Computed values

We ran DFT-LDA on ordered RhAl1.5In1.5 [Pmc21] and found that its calculated band gap E_g is 0.00 eV.
We ran r2SCAN meta-GGA on Nb2SrBa3O9 [P63/mmc] and found that its average volume per atom is 16.6 A^3/atom. Experimentally, Nb2SrBa3O9 (P63/mmc) has a volume of 16.33 Å³/atom (diffraction).